With HISS, we obtain for CrMg₃N₄ in Pmn2₁ a calculated largest energy gap near the Fermi level of 3.434 eV and a calculated E_LUMO − E_HOMO of 3.434 eV.

With DFT-HSE06, we obtain for the neutral Ag_Se defect (next to 1 Ag, 2 Na and 3 Y) in AgY₂NaSe₄ in P2/m (32 atoms per supercell) a calculated largest energy gap near the Fermi level of 2.264 eV and a calculated E_LUMO − E_HOMO of 0.000 eV.

With DFT-HSE06, we obtain for ilmenite-type SnCaO₃ a calculated largest energy gap near the Fermi level of 4.822 eV and a calculated E_LUMO − E_HOMO of 4.822 eV. Experimentally, it has a band gap of 4.4 eV (powder, optical absorption).

With DFT-r2SCAN, we obtain for the Sn_In defect (site 1 of 3) in GaIn₃ScN₅ in R3m (on 1 of 9 sublattice sites) a calculated largest energy gap near the Fermi level of 0.602 eV and a calculated E_LUMO − E_HOMO of 0.000 eV.

Calculations on the neutral V_Sn defect in Si₃Ge₂Sn in I4̄m2 (30 atoms per supercell) with HISS yield a calculated largest energy gap near the Fermi level of 0.303 eV and a calculated E_LUMO − E_HOMO of 0.303 eV.

Calculations on TaInMn₂O₆ in R3 with DFT-HSE06 yield a calculated largest energy gap near the Fermi level of 3.641 eV, a calculated E_LUMO − E_HOMO of 3.641 eV and a highest spin magnetic moment among all atomic sites of 4.373 μB.

With DFT-HSE06, we obtain for the Sn_As defect in CdNa₄As₂ in R3̄m (on 1 of 14 sublattice sites) (remark: doubtful) a calculated largest energy gap near the Fermi level of 0.567 eV and a calculated E_LUMO − E_HOMO of 0.567 eV.

With DFT-HSE06, we obtain for the Fe_Ru defect in RuLaSbO₆ in P312 (on 1 of 6 sublattice sites) a calculated largest energy gap near the Fermi level of 0.710 eV, a calculated E_LUMO − E_HOMO of 0.000 eV, a net spin magnetisation per cell of 16 μB and a highest spin magnetic moment among all atomic sites of 4.193 μB.

With DFT-HSE06, we obtain for a neutral Zn vacancy (site 1 of 7) in MgZn7S5Se3 in Cm (32-atom cell) (remark: doubtful) a calculated largest energy gap near the Fermi level of 2.041 eV and a net spin magnetisation per cell of 2 μB.

With DFT-HSE06, we obtain for the Bi_Pb defect in Pb₂Tl₂Se₃ in P1̄ (on 1 of 8 sublattice sites) a calculated largest energy gap near the Fermi level of 0.374 eV and a calculated E_LUMO − E_HOMO of 0.000 eV.

Calculations on orthorhombic GeS with EV93 yield a calculated largest energy gap near the Fermi level of 1.345 eV and a calculated E_LUMO − E_HOMO of 1.345 eV. Experiment gives it a band gap of 1.6 eV.

With DFT-HSE06, we obtain for the Al_Cd defect (site 2 of 2) in ordered Cd₀.₇₅Hg₀.₂₅Te in I4̄2m (on 1 of 15 sublattice sites) a calculated largest energy gap near the Fermi level of 1.035 eV and a calculated E_LUMO − E_HOMO of 0.000 eV. As measured, Cd0.75Hg0.25Te (alloy, F-43m) has an optical gap of 1.03 eV (film, electrodeposited, annealed at 300 C, optical absorption).